{"formula": "MgCrF5", "sg": "C2/c", "case": "spins up-up-down-down", "xc": "MGGAC", "net moment [μB per atom]": 0.00}
{"formula": "Ta2Zn", "sg": "Fmmm", "case": "+1% uniaxial strain along [010]", "xc": "WC", "density of states within about 0.2 eV of the Fermi level [states/eV per atom]": 0.798, "mean Fermi velocity [10⁵ m/s]": 4.446}
{"formula": "SrBaS2O8", "sg": "P-3m1", "xc": "SevenNet-0 (machine-learned potential)", "remark": "without LO-TO splitting", "top optical phonon [cm⁻¹]": 1097}
{"formula": "ThK4O4", "sg": "C2/m", "xc": "SCAN", "theoretical smallest direct gap [eV]": 1.756}
{"formula": "Hg2Cd2S3Te", "sg": "Pmmm", "xc": "SevenNet-l3i5 (machine-learned potential)", "energy of formation [eV per atom]": -0.20}
{"formula": "SrEu4Ag5", "sg": "P4/mmm", "xc": "DFT (PBEsol)", "energy of formation [eV per atom]": -0.28}
{"formula": "Rh4NiPtAl6", "sg": "P4/mmm", "xc": "PET-OMat-S (machine-learned potential)", "shear modulus (Hill average) [GPa]": 67.12, "Young's modulus (Hill average) [GPa]": 179.3, "elastic constant C11 [GPa]": 262.3, "elastic constant C12 [GPa]": 120.2, "elastic constant C13 [GPa]": 166.5, "elastic constant C33 [GPa]": 207.2}
{"formula": "PbLa2I2", "sg": "R-3m", "case": "-0.5% biaxial strain in the (001) plane", "xc": "PBEsol+D3(BJ)", "theoretical smallest direct gap [eV]": 0.344}
{"formula": "HgBe3S4", "sg": "P-43m", "case": "on the lattice of Be3HgSe4", "xc": "HSE06+BSE", "refractive index at 589 nm with excitons": 2.717}
{"formula": "scheelite-type yttrium orthovanadate", "xc": "DFT (PBEsol)", "remark": "doubtful", "mean electron mass [electron masses]": 2.96}
{"formula": "NaAu3TiTe4", "sg": "P-43m", "xc": "DFT (PBEsol)", "energy of formation [eV per atom]": -0.38}
{"formula": "delafossite YCuO2", "sg": "R-3m", "case": "+3% biaxial strain in the (0001) plane, other dimensions held", "xc": "HSE06 hybrid DFT", "theoretical smallest direct gap [eV]": 4.040, "hole mass (harmonic mean over directions) [m_e]": 2.696, "energy relative to the unstrained cell [meV/atom]": 19.74, "mean in-plane stress, positive in tension [GPa]": 6.890}
{"formula": "Mg2BeTe3", "sg": "Cmc21", "xc": "DFT-LDA", "energy of formation [eV per atom]": -0.66}
{"formula": "Al3Ga2InN6", "sg": "P3m1", "xc": "SOGGA11-X", "theoretical smallest direct gap [eV]": 4.564}
{"formula": "niobium arsenide", "sg": "I41md", "case": "-0.75% uniaxial strain along [110]", "xc": "r2SCAN meta-GGA", "volume [Å³ per atom]": 17.5, "experiment": "unstrained NbAs (I41md): volume 17.39 Å³/atom (diffraction)"}
{"formula": "C2As2F12N2Te4", "sg": "P21/c", "case": "at 2 GPa", "xc": "rev-vdW-DF2", "mean electron mass [electron masses]": 1.41}
{"formula": "Mn2BaF6", "sg": "P-31m", "xc": "DFT (PBEsol)", "energy of formation [eV per atom]": -2.81}
{"formula": "BeHgCd2Te4", "sg": "Cm", "xc": "r2SCAN meta-GGA", "theoretical band gap [eV]": 1.00}
{"formula": "2H β-gallium(II) selenide", "case": "+2% uniaxial strain along [11-20], other dimensions held", "xc": "HSE06+D3", "theoretical band gap [eV]": 1.73, "experiment": "unstrained GaSe (P63/mmc): band gap 2.0 eV"}
{"formula": "C14H8O2", "sg": "P21/c", "case": "at 1 GPa", "xc": "rVV10", "volume [Å³ per atom]": 9.0, "experiment": "C14H8O2 (P21/c) at ambient pressure: volume 9.93 Å³/atom (260 K, diffraction)"}
{"formula": "Co2VTa3", "sg": "Fmm2", "case": "+1.5% uniaxial strain along [001]", "xc": "MACE-MPA-0 (machine-learned potential)", "volume [Å³ per atom]": 15.1}
{"formula": "Pt3ZrSr2Sb4", "sg": "P-4m2", "case": "-2.4% biaxial strain in the (001) plane", "xc": "DFT (PBEsol)", "remark": "doubtful", "energy relative to the unstrained cell [meV/atom]": 8.734}
{"formula": "MnS6F2", "sg": "C2/m", "case": "-1.2% biaxial strain in the (010) plane", "xc": "HSE06 hybrid DFT", "net moment [μB per atom]": 0.56}
{"formula": "In2CuCo2", "sg": "I4/mmm", "xc": "PET-OMat-S (machine-learned potential)", "remark": "without LO-TO splitting", "top optical phonon [cm⁻¹]": 208}
{"formula": "α-quartz germania", "case": "+0.75% uniaxial strain along [1-100]", "xc": "r2SCAN meta-GGA", "remark": "doubtful", "hole mass (harmonic mean over directions) [m_e]": 5.495}
{"formula": "Ru2RhAgAl6", "sg": "Amm2", "xc": "HSE06 hybrid DFT", "theoretical band gap [eV]": 0.00}
{"formula": "GaIn4P4As", "sg": "I-4m2", "xc": "mBEEF", "energy of formation [eV per atom]": -0.32}
{"formula": "NiPt2Co3Fe2", "sg": "I-4m2", "xc": "HSE12", "net moment [μB per atom]": 1.77}
{"formula": "NbSc2Sb", "sg": "Ama2", "xc": "PET-OMAD-S (machine-learned potential)", "energy of formation [eV per atom]": -0.40}
{"formula": "WNb6", "sg": "R-3", "xc": "vdW-DF-cx", "density of states within about 0.2 eV of the Fermi level [states/eV per atom]": 1.213}
{"formula": "Hg4Cd3SSe6", "sg": "Cm", "xc": "r2SCAN meta-GGA", "volume [Å³ per atom]": 28.8}
{"formula": "Ag3Ti2", "sg": "I4/mmm", "case": "at 15 GPa", "xc": "PBEsol+DMFT", "largest lasting moment of a d shell in the paramagnet [μB]": 0.533, "largest instantaneous moment of a d shell [μB]": 1.752, "mass enhancement of the quasiparticles": 1.477}